DFT (r2SCAN) run on tetragonal Ba2Mg4GaGe3 (P-4m2) finished: volume = 25.0 Å3/atom
DFT (r2SCAN) run on monoclinic BaEr2Si3O10 (P21/m) finished: volume = 13.3 Å3/atom [observed: volume 13.44 Å³/atom (diffraction)]
DFT (r2SCAN) run on hexagonal ErFe6Ge6 (P6/mmm) finished: average QTAIM charge of Er = 1.51 e, average QTAIM charge of Fe = 0.15 e, average QTAIM charge of Ge = -0.40 e
DFT (r2SCAN) run on Ti2TaNi2Al5 (P4/mbm) finished: average Bader volume per Ti atom = 11.3 Å^3, average Bader volume per Ta atom = 23.3 Å^3, average Bader volume per Ni atom = 22.4 Å^3, average Bader volume per Al atom = 11.2 Å^3
r2SCAN+rVV10 run on orthorhombic AlOCl (aluminium oxychloride) (Pca21) finished: modulus of rigidity = 19.0 GPa, E-modulus = 45.9 GPa, Poisson ratio = 0.21, density = 2.37 g/cc, bulk modulus (K) = 21.2 GPa, universal anisotropy index A^U = 4.7 [observed: AlOCl (Pmmn): density 2.6 g/cm³ (powder, X-ray density, X-ray diffraction)]
r2SCAN+U run on monoclinic Li4Fe5Sb3O16 (Cm) finished: per-atom electron population of the occupied O(2p) states = 5.1, mean energy of the filled oxygen 2p states measured from the valence band edge = -4.29 eV
r2SCAN+rVV10 run on tetragonal ThAsTe (P4/nmm) finished: wavelength of the reflectance dip = 720 nm, R at the reflectance dip = 27 %
r2SCAN+rVV10 run on monoclinic Ba6Te3SCl2 (C2/m) finished: closest Ba–S contact distance = 3.19 Å, closest Ba–Cl contact distance = 3.30 Å, closest Ba–Te contact distance = 3.37 Å
DFT (r2SCAN) run on rhombohedral Co2NiIrAl4 (R-3m) finished: plasma frequency = 4.13 eV, r.m.s. Fermi speed = 6.24 ×10⁵ m/s, ρλ = 18.8 ×10⁻¹⁶ Ω m², ω_p,min = 3.70 eV, largest principal plasma frequency = 4.33 eV, resistivity × MFP along the best axis = 17.1 ×10⁻¹⁶ Ω m²
r2SCAN+rVV10 run on orthorhombic MgBi2 (Cmcm) finished: unscreened plasma energy of the conduction electrons = 5.97 eV, smallest principal value of unscreened ħω_p = 3.76 eV, lowest plasmon energy = 14.59 eV, negative of the ratio of the real to the imaginary part of the permittivity at 633 nm = 0.39, solar absorptivity of the opaque material = 34 %, visible light transmission (VLT) through a 10 nm film = 26 %
DFT (r2SCAN) run on hexagonal Ni7B3 (P63mc) finished: L* value = 78, a* (CIELAB colour) = 2, CIE b* = 7, CIE 1976 a,b chroma = 7
DFT (r2SCAN) run on tetragonal PdCuSn (I4mm) finished: spectral width of the hyperbolic regime = 0.00 eV, average interband contribution to Im(ε) in the 800–2500 nm range = 31
r2SCAN+U shifted to the HSE06 gap run on Ba3MgMo2O9 (C2) finished: principal refractive index at 589 nm (axis inclined 19° to c) = 1.17, real part of the refractive index for E ∥ b at 589 nm = 2.20, RI at 589 nm (vibration direction 18° from a) = 2.52
DFT (r2SCAN) run on cubic TaMn4Zn (F-43m) finished: N(E_F) with SOC = 0.53 per eV per atom, cohesive energy with SOC = 3.59 eV/atom
DFT (r2SCAN) run on tetragonal CoZn4 (I4/mmm) finished: L* value = 82, a* (CIELAB colour) = 1, CIE b* = -2, CIE 1976 a,b chroma = 2
DFT (r2SCAN) run on YMg4Zn2 (P42/mnm) finished: density of electronic states at ε_F = 0.42 per eV per atom